1. γ-GaSe (space group R3m): LDA mean atomic volume 23.4 A^3/atom; vs measured: GaSe (P63/mmc): volume 24.24 Å³/atom (diffraction)
2. ordered Hf₂.₅Zr₂.₅Pt₃ (space group Amm2), (001) biaxial strain, ε = +1.5%: PET-MAD-S 1.6 (machine-learned potential) mean atomic volume 19.8 A^3/atom
3. LaAgO3 (space group Pm-3m), at 15 GPa: SevenNet-l3i5 (machine-learned potential) mean atomic volume 12.8 A^3/atom
4. SnZnTe₂ (space group R3̄m), at 1 GPa: PBEsol mean atomic volume 25.8 A^3/atom
5. SrSnO₂ (space group Cmc2₁): rVV10 mean atomic volume 17.6 A^3/atom
6. Na₂TaNbO₆ (space group R3̄): MACE-MPA-0+D3(BJ) (machine-learned potential) mean atomic volume 12.0 A^3/atom
7. Mn₃S₂Se (space group I4̄m2), alternating spin-up and spin-down (100) planes: revPBE mean atomic volume 22.9 A^3/atom
8. Ti4CrAlN2 (space group P-6m2), +1% uniaxial strain along [0001]: MACE-MPA-0 (machine-learned potential) mean atomic volume 12.9 A^3/atom
9. TaWC₂ (space group C2/m): r²SCAN mean atomic volume 10.8 A^3/atom
10. ZrSiC₂ (space group P6₃mc): PET-OMAD-S+D3(BJ) (machine-learned potential) mean atomic volume 12.9 A^3/atom
11. Cd2Hg2ZnTe5 (space group R3m), +1.5% biaxial strain in the (0001) plane: MACE-MPA-0 (machine-learned potential) mean atomic volume 36.2 A^3/atom
12. C (space group Fd3̄m): r²SCAN mean atomic volume 5.6 A^3/atom; vs measured: volume 5.67 Å³/atom (diffraction)